Simulation summary

Within PBE+U, triclinic Ag2 Cr6 Na3 O12 (P-1) is found to have a maximum spin magnetic moment on a single atom of 2.960 μB.
rhombohedral Ag1 Cr1 S2 (R3m) (ferromagnetic (10-11) sheets with alternating magnetization) was studied in HSEsol, where its maximum spin magnetic moment on a single atom equals 2.928 μB. When Ag1 Cr1 S2 (R3m) is measured, the ordered moment is 2.66 μB (for Cr, at 1.5 K, by neutron diffraction, on a powder).
tetragonal Cr1 Nb1 O4 (I-4m2) (biaxial ε<sub>∥</sub> = +0.5%, (110) plane) was studied in LDA+U, where its maximum spin magnetic moment on a single atom equals 2.958 μB.
tetragonal Mn1 O2 (P4<sub>2</sub>nm) (biaxial ε<sub>∥</sub> = +2%, (001) plane) was studied in PBEsol+U, where its maximum spin magnetic moment on a single atom equals 2.842 μB. In experiments on unstrained Mn1 O2 (rutile, P42/mnm), the ordered moment is 2.34 μB (for Mn, neutron scattering).
Cs2Rb4Fe2O5 (C2/m) was studied in r²SCAN, where its maximum spin magnetic moment on a single atom equals 3.470 μB.
Within r²SCAN, cubic Ag1 F6 K2 Ni1 (Fm-3m) is found to have a maximum spin magnetic moment on a single atom of 1.500 μB.
trigonal Mo2 Re1 S8 W1 (P3m1) (biaxial ε<sub>∥</sub> = +2.4%, (0001) plane) was studied in PBE+D3(BJ), where its maximum spin magnetic moment on a single atom equals 0.431 μB, its energy difference ΔE with respect to the unstrained lattice equals 11.28 meV per atom and its average in-plane stress (tensile positive) equals 4.729 GPa.
Within r²SCAN, lacunar spinel Mo<sub>4</sub>GaSe<sub>8</sub> (biaxial ε<sub>∥</sub> = +1%, (111) plane) (remark: doubtful: the cells may differ in a second way, such as a distortion that only some of them made, so their differences needn't come from the stated change) is found to have a maximum spin magnetic moment on a single atom of 0.190 μB.
Within r²SCAN, rhombohedral Cr1 Na1 Se2 (R-3m) (biaxial ε<sub>∥</sub> = +2%, (0001) plane) is found to have a maximum spin magnetic moment on a single atom of 3.213 μB, an energy difference ΔE with respect to the unstrained lattice of 6.169 meV per atom and an average in-plane stress (tensile positive) of 2.383 GPa. In the lab, unstrained Cr1 Na1 Se2 (R-3m) shows an ordered moment of 2.3 μB (for Cr, neutron diffraction).
tetragonal Co1 O7 Ru1 Sr3 (I4mm) was studied in PBE+U, where its maximum spin magnetic moment on a single atom equals 2.870 μB.
tetragonal Cu1 Gd2 O4 (I4/mmm) (uniaxially strained by -1.5% along [001]) was studied in PBE, where its maximum spin magnetic moment on a single atom equals 6.767 μB, its energy difference ΔE with respect to the unstrained lattice equals 2.176 meV per atom and its uniaxial stress σ (positive in tension) equals -3.266 GPa.
trigonal F6 Fe1 Ga1 Na1 (P321) was studied in PBE+U, where its maximum spin magnetic moment on a single atom equals 3.800 μB.